Calculated properties

Crystal	Symmetry	System	measured	Functional	Remark	Result
Mg2CdZnO4	P3m1	(11-20) surface, 6.6 Å film	-	PBE0@PBE	-	calculated band gap 4.05 eV
BiSbSe3	-	v_Se^{0} (next to 2 Bi and 1 Sb) in a sheet, supercell size: 20 atoms	-	HSE06@PBE	-	ionization potential 5.19 eV
wurtzite GaSb	P63mc	(11-20) surface, 8.6 Å film	GaSb (zinc blende, F-43m): electron affinity 4.06 eV	revPBE	-	electron affinity 3.71 eV
tetragonal MoIn2O6 (001)	P4_2/mnm	d_slab = 4.8 Å	-	r2SCAN meta-GGA	-	surface energy σ 1.60 J m-2
monoclinic SnTiZrPb3O9	Pm	-	-	DFT (PBEsol)	-	mixing enthalpy with respect to Pm Pb3ZrTi2O9 and Pm Pb3ZrSn2O9 -0.122 meV/atom
tetragonal SnGeO4 (001)	P-42_1m	d_slab = 12.2 Å	-	PBE+D3(BJ)	doubtful: the gap is so narrow that the bands may be crossed or inverted	calculated band gap 0.02 eV
ilmenite-type SnZnO3 (10-11)	R-3	d_slab = 8.9 Å	-	PBE+D3(BJ)	-	ionization potential 6.78 eV
Al3BN4	-	2D form	-	DFT (PBEsol)	-	ionization potential 5.44 eV
Hg2Zn3S5	Cm	neutral S vacancy (site 3 of 5), 30-atom cell, from the pure elements	-	MACE-MPA-0 (machine-learned potential)	-	defect formation enthalpy ΔH_f 3.79 eV
tetragonal NbHf2CN2	I4mm	-	-	DFT (PBEsol)	-	atomic volume 11.3 Å^3/atom
rhombohedral Lu2S3 (0001)	R-3c	d_slab = 6.0 Å	-	r2SCAN meta-GGA	-	electron affinity 2.55 eV
orthorhombic ZnMg3O4	Pmmm	v_O^{0} (site 2 of 3), supercell size: 32 atoms	-	PBE+D3	-	calculated largest energy gap near the Fermi level 2.737 eV; calculated energy gap between occupied and unoccupied states 2.737 eV
tetragonal Sc2S2Se (100)	I-4m2	d_slab = 9.4 Å	-	DFT (PBEsol)	-	surface energy σ 0.77 J m-2
monoclinic Ti3SrBa2O9	Pm	-	-	DFT (PBEsol)	-	unit-cell parameter a 5.626 Å; cell length b 3.928 Å; length of lattice vector c 8.861 Å
trigonal NbZr2N3 (10-10)	P-3m1	d_slab = 11.1 Å	-	DFT (PBEsol)	-	E_vac − E_F 3.27 eV
monoclinic W2Nb2S5Te2Se	Pm	-	-	PBE+D3(BJ)	-	atomic volume 20.2 Å^3/atom
ferroelectric orthorhombic ZrO2 (010)	-	d_slab = 5.1 Å	ZrO2 (monoclinic, P21/c): mean surface energy 1.9 J/m² (surface enthalpy, derived from calorimetric data)	SevenNet-l3i5+D3(BJ) (machine-learned potential)	-	surface energy σ 1.78 J m-2
hexagonal Zn3PrSi2	P6/mmm	-	-	r2SCAN+D4	-	DOS within ~0.4 eV of E_F 0.731 states/eV per atom; spin polarisation near the Fermi level 42.15 %; highest spin magnetic moment among all atomic sites 2.104 μ_B
RhCo3Si4	R3	As substituting for Si (next to 6 Co, 1 Rh and 6 Si), 1 in 16	-	MACE-MPA-0 (machine-learned potential)	-	substitutional energy 1.25 eV
BiMnSbTe4	-	Sn_Sb in a sheet, sublattice concentration 1/4	-	DFT (PBEsol)	-	net μ_spin per cell 19 μ_B; highest spin magnetic moment among all atomic sites 4.096 μ_B
phenacite-type Ge3N4 (0001)	-	d_slab = 7.8 Å	-	WC	doubtful: it includes the strain energy of another functional's geometry	surface energy σ 2.14 J m-2
trigonal Bi2YLi3 (10-10)	P-3m1	d_slab = 16.1 Å	-	DFT (PBE)	doubtful	DOS within ~0.2 eV of E_F 0.097 states/eV per atom
orthorhombic MgSiP2	Pna2_1	-	MgSiP2 (I-42d): volume 20.65 Å³/atom (diffraction)	PET-OMAD-S (machine-learned potential)	-	atomic volume 20.9 Å^3/atom
trigonal SnSi4C5	P3m1	Sb_Si (site 1 of 4), sublattice concentration 1/16	-	PBE+D3	doubtful: it includes the strain energy of another functional's geometry	substitutional energy 4.19 eV
tetragonal Al4CuTi	I4/mmm	Si_Al, sublattice concentration 1/16	-	DFT (PBE)	doubtful	DOS within ~0.4 eV of E_F 0.652 states/eV per atom
monoclinic Ag4SeTe	Pc	-	-	DFT (PBEsol)	doubtful: the gap is so narrow that the bands may be crossed or inverted	calculated lowest direct bandgap 0.272 eV
demicheleite-(I) (BiSI)	-	(010) surface plane, d_slab = 6.2 Å	-	LAK	doubtful: it includes the strain energy of another functional's geometry	surface energy σ 0.40 J m-2
1T-HfSe2	-	2D form, thickness 1 layer	-	PET-OMAD-S+D3(BJ) (machine-learned potential)	-	heat of formation -1.13 eV atom⁻¹
PbSi2C3	Imm2	Ge substituting for Si, 1 in 10	-	DFT (PBE)	-	unit-cell parameter a 3.285 Å; cell length b 9.938 Å; length of lattice vector c 4.719 Å; average distance from the dopant site to its 4 nearest neighbors 2.002 Å; relative variation of the volume per atom 1.046 %
Ga2Ta3	P4/mbm	-	-	r2SCAN meta-GGA	-	DOS within ~0.2 eV of E_F 0.288 states/eV per atom
Hf2SSe2Te	P3m1	neutral Hf interstitial, under +1.2% of biaxial strain in the (0001) plane (on the ordered crystal's own axes), 24-atom cell	-	PBE+D3(BJ)	-	maximum host-atom displacement Δr_max 2.654 Å
trigonal NiPdSi	P31m	Sn_Si (next to 3 Ni and 6 Pd), sublattice concentration 1/9	-	PET-OMat-S (machine-learned potential)	-	substitutional energy 1.09 eV